First-principles data

Formula  Space group  System  Method  Remark  Result  measured
rhombohedral lead fluosilicate  R3̄m  -  G0W0 from r2SCAN (with r2SCAN's spin-orbit coupling added)  -  theoretical lowest direct energy gap at the G0W0 level including spin–orbit interaction 9.32 eV; smallest vertical gap minus band gap by single-shot GW including spin-orbit effects 0.28 eV  -
tetragonal ThNa₂Br₄Cl₂  P4₂/mnm  -  r2SCAN+rVV10  -  magnetic moment 0.0 μB per atom  -
Sr4LaAsSe4  I4/m  -  r2SCAN+rVV10  -  magnetic moment 0.0 μB per atom  -
NiAs-type SnIr  -  -  r2SCAN meta-GGA  -  mean atomic volume 19 Å³ per atom  volume 19.05 Å³/atom (diffraction)
LiMgZrTaN4  C2  -  r2SCAN meta-GGA  -  formation energy -1.4 eV/atom  -
cubic CuRb  Fm3̄m  non-spin-polarized  r2SCAN meta-GGA  -  mean atomic volume 43 Å³ per atom  -
hexagonal Ba₁₀O₂₅P₆  P6̄  -  HSE06 hybrid DFT  -  theoretical VBM–CBM gap 3.8 eV  -
Na2Ba3HgPo2Te2  P4/nmm  -  HSE06 hybrid DFT  -  theoretical smallest direct gap 1.77 eV  -
cubic In₃DyO₆  Ia3̄  -  HSE06 hybrid DFT  4f levels left out  theoretical smallest direct gap 3.22 eV; theoretical band-gap energy (incl. SOC) 3.16 eV  -
tetragonal Pt₂PdY  P4/mmm  -  DFT-LDA  -  incompressibility 195 GPa  -
hexagonal ZrSm₅N₆  P6₃/mmc  (0001)-oriented surface  r2SCAN meta-GGA  -  surface energy per unit area 1.9 J m⁻²  -
orthorhombic In₂Ca₉O₁₂  Cmcm  -  HSE06 hybrid DFT  -  theoretical VBM–CBM gap 4.2 eV  -
TiTa3Hg  P4/nmm  (001) surface  r2SCAN meta-GGA  -  surface energy per unit area 0.9 J m⁻²  -
orthorhombic Ta₆BaO₁₆  Amm2  -  HSE06 hybrid DFT  -  theoretical VBM–CBM gap 3.8 eV  -
monoclinic Nb₃Ga₂O₈  Cm  (001)-oriented surface  r2SCAN meta-GGA  may be polar  surface energy per unit area 0.7 J m⁻²  -
MnCo10Ga9  I4/m  -  r2SCAN meta-GGA  the magnetic order is undecided  largest local moment 3.45 μB; saturation magnetisation μ_0M_s 0.33 T; modulus of the electron spin polarization P(E_F) 36 %; energy gain of the FM state over the most stable alternative spin configuration 2 meV per magnetic atom  -